Computed values

| compound | symmetry | system | experimental value | functional | remark | theoretical band gap [eV] |
|---|---|---|---|---|---|---|
| monoclinic CuC5N3H4S | P21 | at 6 GPa | - | r²SCAN+rVV10 | - | 1.34 |
| monoclinic ordered Sc0.25Ga0.25Al0.5N | Cm | - | - | PBEsol | - | 3.01 |
| CdGeAs2 | Aem2 | +1.6% biaxial strain in the (100) plane | unstrained CdGeAs2 (I-42d): band gap 0.57 eV | rVV10 | - | 0.00 |
| monoclinic CSi2N4 | P21/m | - | - | PBEsol | - | 2.01 |
| HfTe2 | - | sheet, +3% biaxial strain in its plane | - | SCAN | - | 0.28 |
| HfTa4W2C7 | R3m | +0.75% biaxial strain in the (0001) plane | - | PBEsol | - | 0.00 |
| tetragonal Li2TiWO6 | P4/m | - | - | HSE06 | - | 2.83 |
| trigonal GaAl2PAs2 | P3m1 | [0001] axis strained uniaxially by -1.5% | - | GW (G₀W₀@PBE) | - | 1.83 |
| SnOS | P213 | - | - | PBE | doubtful: the gap is so narrow that the bands may be crossed or inverted | 0.07 |
| rhombohedral Li3Ag3Sn2 | R3m | - | - | PBE | - | 0.00 |
| chalcopyrite zinc germanium arsenide | - | - | band gap 1.15 eV | PBEsol | - | 0.17 |
| orthorhombic TiSi2O6 | C222 | at 2 GPa | - | PBE | - | 4.15 |
| monoclinic TaVO5 | P2/m | at 20 GPa | - | PBEsol | - | 0.57 |
| PbSrTi2O6 | P4mm | +3% uniaxial strain along [110], other dimensions held | Pb0.5Sr0.5TiO3 (alloy): optical gap 3.55 eV (film) | GLLB-SC | - | 3.71 |
| tetragonal AgBeP | P4/nmm | - | - | LDA | - | 0.00 |
| ScAlO3 | - | sheet | - | GLLB-SC | - | 4.67 |
| defect chalcopyrite zinc thiogallate | - | (001) in-plane biaxial strain of -2% | - | PBE | - | 2.29 |
| Al5InTe3Se3 | - | two-dimensional crystal | - | HSE06@PBE | - | 2.40 |
| LaScAl2O6 | R32 | at 7.5 GPa | - | PBE | - | 3.83 |
| rhombohedral sodium metaphosphate (NaPO3) | R-3c | - | - | B3LYP | - | 3.76 |
| orthorhombic Tl3B2Ta2NbO12 | Amm2 | using the K3B2Ta2NbO12 cell parameters | - | r2SCAN | - | 2.35 |
| monoclinic W2MoS3Se3 | Cm | (001) in-plane biaxial strain of +1.6% | - | HSE06@PBE | - | 1.37 |
| rhombohedral ordered Sc0.5Al0.5N | R3m | - | - | GW (G₀W₀@PBEsol) | - | 4.03 |
| hexagonal Nb5N6 | P63/mcm | (10-10) in-plane biaxial strain of -1.5% | - | revPBE | - | 0.00 |